Formula & Symmetry & Case & Theory & Remark & Volume per atom [Å³ per atom] & expt. \\
\hline
SiO2 & C2221 & - & PBEsol & - & 15.4 & volume = 15.08 Å³/atom (diffraction) \\
Zn$_{2}$C & P6$_{3}$/mmc & - & SevenNet-0 (machine-learned potential) & - & 13.7 & - \\
NaZnTeH & R$\bar{3}$m & - & r²SCAN+D4 & - & 21.3 & - \\
tetragonal RhRuLaP₂ & I-4m2 & - & HSE06 & - & 17.5 & - \\
Cs$_{2}$ZnO$_{2}$ & Ibam & - & SevenNet-0 (machine-learned potential) & - & 23.6 & - \\
MAX-phase niobium gallium carbide & - & -0.75% biaxial strain in the (0001) plane & HSE06 & - & 14.2 & - \\
Sc$_{3}$Pb & Pm$\bar{3}$m & - & HSE06 & - & 23.8 & - \\
VPdNi$_{2}$Ge$_{2}$ & P4mm & at 10 GPa & r²SCAN+SOC & - & 12.6 & - \\
NaLi$_{2}$BiBr$_{6}$ & R$\bar{3}$ & - & MS1 & - & 29.8 & - \\
KLiB$_{2}$O$_{4}$ & I$\bar{4}$ & - & SevenNet-0 (machine-learned potential) & - & 9.3 & - \\
Sc4SnB2Se & P-6m2 & - & PBEsol & - & 18.1 & - \\
CdCoOS & P4/nmm & - & r²SCAN & doubtful & 16.0 & - \\
AlBN$_{2}$ & Pmc2$_{1}$ & -2.4% biaxial strain in the (100) plane & optPBE-vdW & - & 7.9 & - \\
Cs2RbTlCl4 & I4/mmm & -2% uniaxial strain along [001] & r²SCAN & - & 38.4 & - \\
Ba$_{2}$AuCu & R3m & +1.2% uniaxial strain along [1-100] & HSE06 & - & 39.4 & - \\
V3PdAu & Fmm2 & - & vdW-DF2 & - & 15.8 & - \\
InGaSe$_{2}$ & P3m1 & at 2 GPa & vdW-DF3-opt1 & - & 25.0 & - \\
hexagonal La2O3 & P-3m1 & - & PET-MAD-S 1.6+D3(BJ) (machine-learned potential) & - & 16.1 & La2O3 (Ia-3): volume = 18.62 Å³/atom (diffraction) \\
TiW$_{3}$ & Immm & - & EAM (force field) & - & 16.3 & - \\
Ba4PbO5 & I4 & +3% biaxial strain in the (001) plane & PET-OMat-S (machine-learned potential) & - & 22.4 & - \\
molybdenum dinitride (MoN$_{2}$) & P$\bar{6}$m2 & - & rVV10 & - & 9.8 & - \\
MoSbBi & I4/mmm & - & rVV10 & - & 26.5 & - \\
Cu$_{2}$SiO$_{4}$ & I$\bar{4}$2d & +1.6% biaxial strain in the (001) plane & PET-OMat-S (machine-learned potential) & - & 11.6 & - \\
zinc orthostannate (Zn$_{2}$SnO$_{4}$) & I$\bar{4}$2d & - & PET-OMat-S (machine-learned potential) & - & 13.7 & - \\